{"compound": "GaAlSe3", "space_group": "Cc", "method": "DFT-HSE06", "lattice constant a [Å]": 11.87, "lattice constant b [Å]": 6.803, "lattice constant c [Å]": 7.390, "density [g/cm³]": 4.331, "mean distance to the nearest neighbour [Å]": 2.370, "β of the conventional cell [°]": 121.0}
{"compound": "ordered Ge₀.₅Si₅.₅C", "space_group": "R3m, #160", "system": "-1.6% uniaxial strain along [0001]", "method": "DFT-r2SCAN", "lattice constant a [Å]": 3.665, "lattice constant c [Å]": 62.42, "density [g/cm³]": 2.783, "mean distance to the nearest neighbour [Å]": 2.161, "shortest distance from Ge to its first shell of neighbours [Å]": 2.295, "longest distance from Ge to its first shell of neighbours [Å]": 2.347}
{"compound": "orthorhombic CsPbBr3", "space_group": "Pnma", "method": "DFT-r2SCAN", "lattice constant a [Å]": 9.853, "lattice constant b [Å]": 4.611, "lattice constant c [Å]": 16.94, "density [g/cm³]": 5.003, "mean distance to the nearest neighbour [Å]": 3.116, "mean distance from Cs to its 9 nearest neighbours [Å]": 3.772, "observed": "a = 8.244, b = 11.735, c = 8.198 Å (293 K, diffraction, on the paper's own axes), density = 4.87 g/cm³ (orthorhombic, 300 K)"}
{"compound": "Fe₂MnTi₃", "space_group": "P4/mmm, #123", "system": "at 2 GPa", "method": "DFT-r2SCAN", "lattice constant a [Å]": 2.938, "lattice constant c [Å]": 8.873, "density [g/cm³]": 6.725, "mean distance to the nearest neighbour [Å]": 2.546, "shortest distance from Mn to its first shell of neighbours [Å]": 2.562, "longest distance from Mn to its first shell of neighbours [Å]": 2.562}
{"compound": "AlFe₃Ge₂", "space_group": "Cmmm, #65", "method": "DFT-r2SCAN", "lattice constant a [Å]": 4.998, "lattice constant b [Å]": 8.651, "lattice constant c [Å]": 4.046, "density [g/cm³]": 6.451, "mean distance to the nearest neighbour [Å]": 2.486, "mean distance from Al to its 6 nearest neighbours [Å]": 2.498}
{"compound": "chromium disilicide (CrSi₂)", "space_group": "Fddd, #70", "method": "DFT-HSE06", "lattice constant a [Å]": 4.323, "lattice constant b [Å]": 7.537, "lattice constant c [Å]": 8.402, "density [g/cm³]": 5.249, "mean distance to the nearest neighbour [Å]": 2.442, "shortest distance from Si to its first shell of neighbours [Å]": 2.442, "observed": "CrSi2 (C40, P6222): density = 4.91 g/cm³"}
{"compound": "Cu₂Ca₂PAs", "space_group": "P6̄m2, #187", "system": "+1.6% uniaxial strain along [1-100]", "method": "DFT-r2SCAN", "lattice constant a [Å]": 4.133, "lattice constant c [Å]": 7.885, "density [g/cm³]": 4.503, "mean distance to the nearest neighbour [Å]": 2.597, "shortest distance from P to its first shell of neighbours [Å]": 2.365, "longest distance from P to its first shell of neighbours [Å]": 2.393}
{"compound": "FeRuBaO₆", "space_group": "P312, #149", "method": "DFT-PBEsol", "remark": "doubtful", "lattice constant a [Å]": 5.074, "lattice constant c [Å]": 5.561, "density [g/cm³]": 5.226, "mean distance to the nearest neighbour [Å]": 1.938}